Calculated properties

We ran DFT (PBE) on ordered BaZr₀.₅Ti₀.₅O₃ (P4/mmm) and found that its average volume per atom is 14 Å3/atom.
When HSi₃ (P3̄m1) (-2% biaxial strain in the (0001) plane) is calculated with DFT-LDA, the average volume per atom is 17 Å3/atom.
When 2H-aluminum nitride (+0.75% uniaxial strain along [11-20]) is calculated with HSE06@PBE, the computed smallest direct gap is 5.481 eV. In the lab, unstrained AlN (P63mc) shows a band gap of 5.9 eV.
We ran DFT-LDA on Al₅NiTa₂Ti₂ (P4mm) and found that its average DOS within approximately ±0.2 eV of the Fermi level is 0.595 states/eV per atom.
We ran SevenNet-0+D3(BJ) (machine-learned potential) on ordered Sc₀.₅In₀.₅N (I4₁/amd) (at 10 GPa) and found that its average volume per atom is 11 Å3/atom.
We ran DFT-LDA on AgAu₂Sn₃ (R3̄c) (on the lattice of Au2CuSn3) and found that its average DOS within approximately ±0.4 eV of the Fermi level is 0.344 states/eV per atom.
We ran DFT (PBEsol) on LaZn₂ (P6/mmm) (at 4 GPa) and found that its average DOS within approximately ±0.2 eV of the Fermi level is 0.704 states/eV per atom and its mean Fermi velocity ⟨vF⟩ is 4.611 10⁵ m/s.
When Cd₃Cu₂P₁₀ (R3m) (+0.5% uniaxial strain along [1-100]) is calculated with PET-OMat-S (machine-learned potential), the strain-induced change in total energy is 0.191 meV/atom and the uniaxial stress (+ tensile, − compressive) is 0.595 GPa.
We ran PET-OMat-S (machine-learned potential) on Au₄In₆Rb (P6̄m2) and found that its formation energy per atom is -0.3 eV per atom.
We ran DFT-LDA on Li8VO6 (R-3) (at 2.5 GPa) and found that its magnetic moment per atom is 0.1 μ_B/atom.
When a sheet of HfSiTe (+0.5% biaxial strain in its plane) is calculated with DFT (PBEsol), the strain-induced change in total energy is 0.647 meV/atom and the mean in-plane 2D stress (positive = tensile) is 1.039 N/m.
When SiGe (R-3m) (-0.75% biaxial strain in the (0001) plane) is calculated with MACE-MPA-0 (machine-learned potential), the average volume per atom is 21 Å3/atom.
We ran TASK on γ-gallium selenide (+3% biaxial strain in the (0001) plane, other dimensions held) and found that its computed bandgap energy is 1.4 eV. Experiment gives unstrained GaSe (R3m) a band gap of 2.1 eV (Photoluminescence).
We ran DFT (PBEsol) on AsSbSnZn (R3m) (+1% uniaxial strain along [1-100]) and found that its computed bandgap energy is 0.0 eV.
We ran PBE0+D3(BJ) on ordered Mg₀.₂₅Zn₀.₇₅O (P3m1) (+2.4% biaxial strain in the (0001) plane) and found that its computed bandgap energy is 3.5 eV. In experiments on Mg0.25Zn0.75O (alloy, P63mc), the band gap is 3.83 eV (film, optical absorption).
When tetradymite-type Sb2SeTe2 (R-3m) (+2.25% biaxial strain in the (0001) plane) is calculated with MACE-MPA-0+D3(BJ) (machine-learned potential) (remark: without LO-TO splitting), the maximum zone-center phonon frequency (no LO-TO splitting) is 172 cm^-1. In experiments on unstrained Sb2SeTe2 (rhombohedral tetradymite-type, R-3m), the highest zone-centre phonon is 168 cm⁻¹ (300 K, polarised micro-Raman).